Simulation summary

formula; symmetry; case; experiment; method; remark; result
Pd2CuSn4; R-3m; at 2 GPa; -; r2SCAN; -; electronic density of states near the Fermi level (within about 0.2 eV) 0.341 states/eV per atom
monoclinic Ca2AgInS4; No. 8; -; -; r2SCAN; -; Ca-site bond length averaged over the 4 nearest neighbours 2.736 angstrom
tetragonal Ti3WCo2; No. 123; -; -; MS-B86bl; -; calculated band gap 0.00 eV
Cd2HgSSe2; Cmc21; -; -; r2SCAN; -; "ρ 6.108 g cm⁻³; ⟨dNN⟩ 2.585 angstrom; a-axis lattice constant 12.87 angstrom; lattice constant b 7.426 angstrom; lattice parameter c 7.004 angstrom; Cd-site bond length averaged over the 4 nearest neighbours 2.628 angstrom"
orthorhombic LaLu3O6; No. 31; -1% biaxial strain in the (100) plane; -; r2SCAN; -; "lowest Γ-point phonon frequency excluding acoustic modes (imaginary reported as negative) 49.88 cm^-1; average ε∞ 4.598; long-wavelength index of refraction (isotropic average) 2.144"
SrMn2Cl6; P-31m; -; -; r²SCAN0; -; net spin moment 1.11 μB per atom
monoclinic Au3BiTe4; No. 12; -; -; HISS; -; calculated band gap 0.00 eV
cubic PtAg3; No. 221; -1% biaxial strain in the (111) plane; -; HSE06; -; calculated band gap 0.00 eV
monoclinic Rb2HfCl2I4; No. 12; -; -; HSE06; doubtful; conduction-band effective mass 1.43 m₀
Ga4AlP3As2; R3m; -; -; rMGGAC; -; conduction-band effective mass 0.37 m₀
trigonal InAl5AsSb5; No. 156; -1.5% biaxial strain in the (11-20) plane; -; PET-MAD-S 1.6 (machine-learned potential); -; lowest Γ-point phonon frequency excluding acoustic modes (imaginary reported as negative) 28.65 cm^-1
rhombohedral LuAuSSe; No. 166; -; -; PBEsol; -; calculated smallest direct gap 0.896 eV
Pd2Si; P4/nmm; -; -; optB86b-vdW; -; "electronic density of states near the Fermi level (within about 0.2 eV) 0.145 states/eV per atom; ΔE relative to P-62m 69.19 meV atom⁻¹"
tetragonal KGaF4 (potassium tetrafluorogallate); No. 123; -; KGaF4 (Pnma): volume = 14.56 Å³/atom (diffraction); PET-MAD-S 1.6 (machine-learned potential); -; average volume per atom 14.9 Å^3/atom
monoclinic In4SnO8; No. 12; -2.4% uniaxial strain along [001], other dimensions held; -; DD-RSH-CAM; -; calculated smallest direct gap 4.339 eV
monoclinic Rh3Si2; No. 12; -; -; HSE06; -; electronic density of states near the Fermi level (within about 0.4 eV) 0.195 states/eV per atom